Calculated properties

- HfK2O6Ta [#123]: MS-PBEl volume per atom 13.7 Å3/atom
- anti-K2NiF4-type Bi2Ca4O: DFT-r2SCAN volume per atom 26.6 Å3/atom
- Ag2Ca3Ga [#123]: DFT-r2SCAN volume per atom 24.8 Å3/atom
- BrCl2IMn2 [#160]: r2SCAN+rVV10 volume per atom 26.2 Å3/atom
- Co2Ga2Ir2RuZn [#99]: DFT-r2SCAN volume per atom 13.1 Å3/atom
- ordered HgSe0.125Te0.875 [#25]: PET-OMat-S+D3(BJ) (machine-learned potential) volume per atom 34.5 Å3/atom
- Tl2PbBr4 [C2/m]: DFT-r2SCAN volume per atom 36.4 Å3/atom
- HfInZr6 [#65], P4/mmm order: PET-OMat-S (machine-learned potential) volume per atom 22.9 Å3/atom
- Pd7V3 [#12], spins ferromagnetic: DFT-PBEsol volume per atom 14.0 Å3/atom
- Cu2CdSnSeTe3 [Aem2]: DFT-r2SCAN volume per atom 28.8 Å3/atom
- PrBr3 [Cmcm]: r2SCAN+D3(BJ) volume per atom 29.9 Å3/atom; vs experiment: PrBr3 (P63/m): volume 29.59 Å³/atom (diffraction)
- RbHg2GaTe4 [I222]: PET-OMAD-S+D3(BJ) (machine-learned potential) (remark: doubtful: it relaxed to a cell whose proportions differ from the given one's by over 8%) volume per atom 32.2 Å3/atom
- In5Ga3Te4Se4 [P3m1], at 2 GPa: rev-vdW-DF2 volume per atom 29.1 Å3/atom
- Co3Ni3In2 [R3m]: DFT-PBEsol volume per atom 12.6 Å3/atom
- CoCu2 [#164], -3% biaxial strain in the (0001) plane: MEAM (force field) volume per atom 11.3 Å3/atom
- Ba2N4PV [#99]: SevenNet-l3i5 (machine-learned potential) volume per atom 15.5 Å3/atom
- AlCs3F6 [#87]: DFT-HSE06 volume per atom 20.3 Å3/atom; vs experiment: AlCs3F6 (Fm-3m): volume 20.26 Å³/atom (diffraction)
- CoNi6Pd5 [#25]: EAM (force field) volume per atom 12.9 Å3/atom
- KNbS3 [Pm-3m]: PET-OMat-S (machine-learned potential) volume per atom 23.4 Å3/atom
- K3NaAg2SbBi [P1]: PET-OMat-S (machine-learned potential) volume per atom 34.3 Å3/atom
- Pb7S6Se2Sn [#10]: DFT-PBEsol volume per atom 26.1 Å3/atom
- C6H8N2O2 [#14], +2% biaxial strain in the (010) plane: rVV10 volume per atom 8.8 Å3/atom; vs experiment: unstrained C6H8N2O2 (P21/c): volume 9.31 Å³/atom (293 K, diffraction)
- Pb4ScTiZr4 [#83]: vdW-DF3-opt2 volume per atom 23.2 Å3/atom
- Ge4HfNb4Ti2Zr [#38], +1% uniaxial strain along [100]: DFT-PBEsol volume per atom 17.4 Å3/atom
- CoFeIr2 [#59]: DFT-r2SCAN (remark: doubtful) volume per atom 12.9 Å3/atom
- Cd3Hg2MgTe6 [#5]: PET-OMat-S (machine-learned potential) volume per atom 36.2 Å3/atom
- PdRuSi4 [#166]: DFT-PBEsol volume per atom 15.3 Å3/atom
- Ca2TaO4 [I4/mmm]: DFT-HSE06 volume per atom 13.5 Å3/atom
- BaBiO6Pt [#163]: DFT-r2SCAN volume per atom 16.5 Å3/atom
- PbSe5Sn4 [#166]: PET-MAD-S 1.6 (machine-learned potential) volume per atom 27.9 Å3/atom
- As2Mg4P2Pb [#123]: DFT-PBEsol volume per atom 24.3 Å3/atom
- CsH4PtRb [#119]: PET-OMAD-S (machine-learned potential) volume per atom 21.7 Å3/atom